DFT results

crystal & space group & theory & calculated band gap [eV] & experiment \\
\hline
CuK2P & Cmcm & HSE06 & 1.88 & - \\
AgMnF6 & P4/m & r2SCAN+U & 0.00 & - \\
KReO4 & I41/a & PBE & 4.20 & - \\
CaBa2TeO6 & Fm-3m & DD-r2SCANH with spin-orbit coupling & 6.63 & - \\
Na2PdTe2 & Cmc21 & HSE06 & 1.11 & - \\
AgCrCs4As2 & Imm2 & r²SCAN & 0.81 & - \\
LaRbS2 & R-3m & an optimally tuned hybrid with spin-orbit coupling & 4.24 & LaRbS2 (R-3m): band gap 3.84 eV (doped, band edge in photoluminescence excitation) \\
PtBiI & F-43m & r2SCAN+rVV10 & 0.89 & - \\
Mg3Si2S7 & P1 & HSEsol & 4.18 & - \\
MnCa3S4 & Cmmm & r²SCAN & 2.22 & - \\
Ga2BaSe4 & I422 & r²SCAN & 2.31 & - \\
Mn3In2TeO12 & C2 & r²SCAN & 2.06 & - \\
TlCuC2N2 & P21/c & HSE06 & 3.17 & - \\
wurtzite boron nitride & - & DD-r2SCANH & 7.44 & BN (h-BN, P63/mmc): band gap 6.1 eV \\
PtBaAs & P213 & r2SCAN+rVV10 & 0.00 & - \\
PdCsF3 & R-3m & HSE06 & 3.80 & - \\
Nb2TiBr7 & I4/mmm & HSE06 & 0.84 & - \\
Au5Mg3Gd2 & I4/m & PBE & 0.00 & - \\
GaMgLuO4 & R3m & r²SCAN & 3.38 & - \\
Sn2MgLu2 & I4/mmm & r²SCAN & 0.00 & - \\
SnBa2As2S6 & P-3 & HSE06 & 2.23 & - \\
cubic double perovskite TaScSr2O6 & - & HSE06 & 4.78 & - \\
AlPt2Sc & P63/mmc & PBEsol & 0.00 & - \\
Tl8Rb2S5 & C2/m & HSE06 & 0.95 & - \\
Cs4Hg2Pb9 & I4mm & HSE06 & 0.76 & - \\
W2Te3Se & Pmn21 & r2SCAN+rVV10 & 0.00 & - \\
AlPt2LiO6 & R3 & HSE06 & 3.80 & - \\
Tl4Te3S8 & R-3m & PBE & 0.00 & - \\
CsCl-type PdMg & - & PBE & 0.00 & - \\
ZrI3 (zirconium triiodide) & R32 & HSE06 & 1.27 & - \\
Rb2TlAuS2 & C2/c & PBEsol & 1.70 & - \\
PtRa2I2 & Pnma & HSE06 & 2.39 & - \\